First-principles data

tetragonal ordered Sn0.1Ge0.3Si0.6 (I-4m2, tetragonal), -1% uniaxial deformation along [110] | DFT-HSE06 | volume: 22.1 Å³/atom
HfVN2 (I41/amd) | DFT-PBEsol (remark: not the ground state) | volume: 10.1 Å³/atom
tetragonal ordered Mg0.25Zn0.75O (P-4m2, tetragonal) | DFT-PBEsol (remark: doubtful) | mean electronic relative permittivity: 4.477 | long-wavelength refractive index (mean over directions): 2.116
hexagonal MoP (molybdenum monophosphide) (P-6m2, hexagonal) | BLYP | density of states within about 0.2 eV of the Fermi level: 0.462 states/eV per atom | mean Fermi velocity: 5.364 10⁵ m/s | Drude plasma energy (mean over directions): 5.026 eV | Drude plasma energy (in the basal plane): 4.732 eV | Drude plasma energy (along c): 5.567 eV | resistivity times mean free path, ρλ (mean over directions): 11.81 10⁻¹⁶ Ω m²
TeAsCl (P3m1) | DFT (LDA) | formation energy: -0.44 eV/atom
Hf3Zr2TiSn2 (Fmmm) | GAM | density of states within about 0.4 eV of the Fermi level: 1.210 states/eV per atom | energy of mixing from Zr5TiSn2 and Hf5TiSn2 in the I4/mmm structure: -0.112 meV/atom
Mn2OSe (I-42d) | DFT-r2SCAN (remark: not the ground state) | lowest optical phonon at the zone centre (negative if imaginary): 73.54 cm⁻¹
MoAlSb (I4mm) | SG4 | volume: 16.8 Å³/atom
tetragonal mercury silver aluminum telluride Hg2AgAlTe4 (I-42m, tetragonal) | PET-OMAD-S (machine-learned potential) | shear modulus (Hill average): 14.47 GPa | Young's modulus (Hill average): 39.15 GPa | elastic constant C11: 56.86 GPa | elastic constant C12: 39.13 GPa | elastic constant C13: 38.15 GPa | elastic constant C33: 53.72 GPa
orthorhombic calcium aluminum gallium telluride CaAlGaTe4 (Ama2, orthorhombic) | evGW0@PBEsol | theoretical band gap: 1.72 eV
tetragonal Cl1 I2 In1 Mg1 (P4/mmm, tetragonal) | WC | volume: 31.7 Å³/atom
rhombohedral RbIO3 (rubidium iodate) (R3m, rhombohedral) | DFT-r2SCAN | volume: 18.6 Å³/atom; vs experiment: RbIO3 (Pm-3m): volume = 18.47 Å³/atom (diffraction)
tetragonal V-Mn-Ru-Ir compound V2MnRu2Ir (I4/mmm, tetragonal) | DFT-r2SCAN (remark: not the ground state) | net magnetic moment: 0.91 μB/atom
tetragonal Cd1 F2 I2 Rb2 (I4/mmm, tetragonal), -1.5% (001) biaxial strain, out-of-plane dimension fixed | DFT-PBEsol | theoretical smallest direct gap: 2.472 eV
cubic K6 O1 Te2 (Fm-3m, cubic) | DFT (LDA) | volume: 30.4 Å³/atom
NaAgCdGeO4 (I-4) | DFT-PBEsol (remark: without LO-TO splitting) | highest zone-center phonon frequency: 702 cm-1
BaPt2P4 (Immm) | DFT-r2SCAN | density: 7.780 g/cm³ | mean distance to the nearest neighbour: 2.445 Å | lattice constant a: 6.372 Å | lattice constant b: 6.422 Å | lattice constant c: 6.795 Å | mean distance from the Pt site to its 4 nearest neighbours: 2.359 Å
tetragonal As1 Cr1 O1 Si1 (P4/nmm, tetragonal) | DFT-r2SCAN (remark: without LO-TO splitting) | highest zone-center phonon frequency: 471 cm-1
Sn3SiGe4 (Cm) | r2SCAN+SOC | density of states within about 0.2 eV of the Fermi level: 0.064 states/eV per atom
CdAl4P4Se (R3m) | HSE12 | theoretical band gap: 2.54 eV
orthorhombic As2 Cd1 In2 P2 Si1 (Fmm2, orthorhombic) | DFT-PBEsol (remark: doubtful) | static dielectric constant: 15.7
tetragonal Mn-Fe-Al compound Mn2FeAl3 (P4/mmm, tetragonal) | v2-sregTM | density of states within about 0.2 eV of the Fermi level: 0.581 states/eV per atom | spin polarisation near the Fermi level: -52.80 % | largest spin moment on one atom: 2.081 μB
tetragonal C1 Cr4 N3 Ti4 (I4mm, tetragonal) | DFT-PBEsol | longitudinal speed of sound in a polycrystal: 8.957 km/s | transverse speed of sound in a polycrystal: 5.196 km/s | elastic Debye temperature: 790.4 K
orthorhombic Ag2 Cd1 Ge1 S2 Te2 (Fmm2, orthorhombic) | DFT-r2SCAN (remark: doubtful: the gap is so narrow that the bands may be crossed or inverted) | theoretical band gap: 0.03 eV